DFT results

Rb2ZnCl2Br2 (space group I4/mmm)
functional: SevenNet-l3i5 (machine-learned potential)
volume: 31.8 A^3/atom

YPo (space group P63/mmc)
functional: PET-MAD-S 1.6 (machine-learned potential)
volume: 31.5 A^3/atom
experiment: YPo (Fm-3m): volume 30.53 Å³/atom (diffraction)

lithium aluminum diselenide (space group I-42d)
functional: PET-OMAD-S (machine-learned potential)
volume: 22.9 A^3/atom

Ge3Sn2SeTe4 (space group Imm2)
functional: LDA
volume: 26.9 A^3/atom